First-principles data

| Formula | Symmetry | System | Method | Remark | Result | measured |
|---|---|---|---|---|---|---|
| GeSi2C3 | P3m1 | - | PET-OMat-S (machine-learned potential) | - | volume per atom 11 A^3/atom | - |
| rutile ruthenium dioxide | - | - | r²SCAN | - | N(E) within ~0.2 eV of E_F 0.485 states/eV per atom | - |
| InAlO3 | No. 140 | - | vdW-DF-cx | - | m_e* 0.21 m_e | - |
| C3Si | No. 115 | - | GGA-PBEsol | - | volume per atom 8 A^3/atom | - |
| Na2FeO4 | Cmcm | -2.4% biaxial strain in the (001) plane | GGA-PBE | - | magnetic moment per atom 0.3 μB per atom | - |
| PbCd4S4Se | I-4m2 | +3% biaxial strain in the (100) plane | PBE+D3 | - | m_e* 0.20 m_e | - |
| PtNi3 | C2/m | +2% uniaxial strain along [010] | GGA-PBE | - | unit-cell edge length a 8.556 Å; b-axis length 2.701 Å; c-axis length 8.742 Å; ρ_calc 12.51 g/cm3; mean distance to the closest neighbouring atom 2.483 Å; min. Ni–1NN distance 2.436 Å | - |
| BaIn2Al2 | No. 44 | - | PBE+SOC | doubtful: it includes the strain energy of another functional's geometry | heat of formation -0.3 eV per atom | - |
| InAlAsSb | No. 25 | +1% biaxial strain in the (001) plane | PET-MAD-S 1.6 (machine-learned potential) | - | lowest Γ-point phonon frequency excluding acoustic modes (imaginary reported as negative) 59.41 cm-1 | - |
| manganese(II) fluoride (MnF2) | No. 136 | on the lattice of NiF2 | r²SCAN | - | magnetic moment per atom 0.0 μB per atom | - |
| ReMn2Cu3Al6 | No. 12 | +1.5% uniaxial strain along [001] | GGA-PBE | - | magnetic moment per atom 0.4 μB per atom | - |
| cubic perovskite barium zirconate | - | started as Amm2 | SevenNet-0 (machine-learned potential) | - | relative energy vs. the Pm-3m polymorph 0.00 meV per atom | - |
| MgB2F8 | No. 164 | - | PBE+D3(BJ) | - | Hill shear modulus 19.39 GPa; isotropic Young's modulus in the Voigt–Reuss–Hill (VRH) scheme 46.45 GPa; C11 85.54 GPa; C12 25.91 GPa; C13 12.93 GPa | - |
| SrBaRu2O6 | No. 121 | - | GGA-PBE | - | magnetic moment per atom 0.4 μB per atom | - |
| Mg3Zn2CdS3Se3 | P31m | - | PET-OMAD-S (machine-learned potential) | - | heat of formation -1.0 eV per atom | - |
| PbCdS2 | No. 166 | - | GGA-PBE | - | volume per atom 24 A^3/atom | - |
| NbWTi2O8 | Immm | - | MACE-MPA-0 (machine-learned potential) | doubtful: it relaxed to a cell whose proportions differ from the given one's by over 8% | volume per atom 12 A^3/atom | - |
| Sr2Ca2As2O | No. 35 | - | PET-OMAD-S (machine-learned potential) | - | volume per atom 24 A^3/atom | - |
| NaFe4Sb12 skutterudite | - | - | GGA-PBE | - | N(E) within ~0.4 eV of E_F 0.632 states/eV per atom; spin polarisation near the Fermi level -68.46 %; maximum atom-resolved spin moment 0.830 μ_B | ordered moment = 0.25 μB (for Fe) |
| cubic perovskite cesium tin iodide | - | -1.6% biaxial strain in the (111) plane | B3PW91 | - | calculated band gap E_g 1.1 eV | - |
| zinc blende ZnS | No. 216 | - | GGA-PBEsol | - | calculated band gap E_g 2.1 eV | band gap = 3.7 eV (sphalerite, 0 K) |
| Mo2IrCo | No. 156 | - | r2SCAN+rVV10 | - | N(E) within ~0.2 eV of E_F 0.796 states/eV per atom; Fermi-surface average of v_F 4.076 10⁵ m/s; spin polarisation near the Fermi level -16.19 %; maximum atom-resolved spin moment 1.525 μ_B | - |
| CdAsTe3 | C2/m | -3% biaxial strain in the (001) plane | PBE+D3(BJ) | - | maximum distance from As to its first-shell neighbors 2.570 Å; out-of-plane strain ε_⊥ for the (001) orientation 1.671 % | - |
| Na2HCl | R-3m | +0.5% biaxial strain in the (10-10) plane | PBEsol+D3(BJ) | - | volume per atom 17 A^3/atom | - |